Computed values

* SrCa3Rh2Ag2N2 (space group No. 69): HSE12s volume 20.1 Å^3/atom
* Ag2AlGaO4 (space group No. 10): r²SCAN calculated E_gap 1.48 eV
* BeHgZnS3 (space group No. 44): HSE calculated E_gap 2.36 eV
* NbNO2F6 (space group No. 12), at 1 GPa: r²SCAN calculated E_gap 4.31 eV
* germanium phosphide (space group No. 166): DFT-LDA volume 20.5 Å^3/atom; vs observed: GeP (C2/m): volume = 20.75 Å³/atom (90 K, diffraction)
* V3C2 (space group No. 63): GGA-PBEsol B0 295 GPa
* Ca2NiN2 (space group C2/m), -1% uniaxial strain along [010]: DFT-LDA density of states N(E) averaged over approximately EF ± 0.2 eV 0.420 states/eV per atom
* InAl3N3P (space group No. 8): GGA-PBEsol density of states N(E) averaged over approximately EF ± 0.2 eV 0.107 states/eV per atom, arithmetic mean of the Voigt and Reuss shear moduli 38.41 GPa, Hill-averaged Young's modulus 100.5 GPa, polycrystalline Poisson's ratio ν (Hill average) 0.307, longitudinal sound velocity vl (polycrystalline) 6.125 km/s, aggregate shear-wave velocity VS 3.229 km/s
* FePd3B4 (space group No. 25), spins up-up-down: r²SCAN largest atomic spin magnetic moment 2.232 μB
* Pd2PtCd2O8 (space group C2/m): HSE threshold energy for strong absorption (10 per micrometer) 3.074 eV, reflectance at 589 nm 21.54 %, RI at 589 nm 2.732, optical constant k at λ = 589 nm 0.000, RI at 193 nm 2.119, optical constant k at λ = 193 nm 1.954
* Na2TlCl5 (space group I4mm): HSE calculated E_gap 3.65 eV
* W2Nb3Ni (space group No. 47): GGA-PBEsol ΔEf 0.27 eV/atom
* SnS2 (space group P42/nmc): HSE06+D3(BJ) calculated Eg^dir 2.172 eV; vs observed: SnS2 (CdI2 type (C6), P-3m1): smallest direct gap = 2.88 eV (direct transition, optical absorption)
* zinc telluride (space group No. 181), -2% biaxial strain in the (10-10) plane: MACE-MPA-0 (machine-learned potential) volume 26.0 Å^3/atom; vs observed: unstrained ZnTe (F-43m): volume = 28.22 Å³/atom (diffraction)
* Ti2GaN (space group P63/mmc), +0.8% uniaxial strain along [1-100]: MS1 density of states N(E) averaged over approximately EF ± 0.2 eV 0.395 states/eV per atom
* AsS2 (space group No. 164): vdW-DF3-opt2 ΔEf -0.10 eV/atom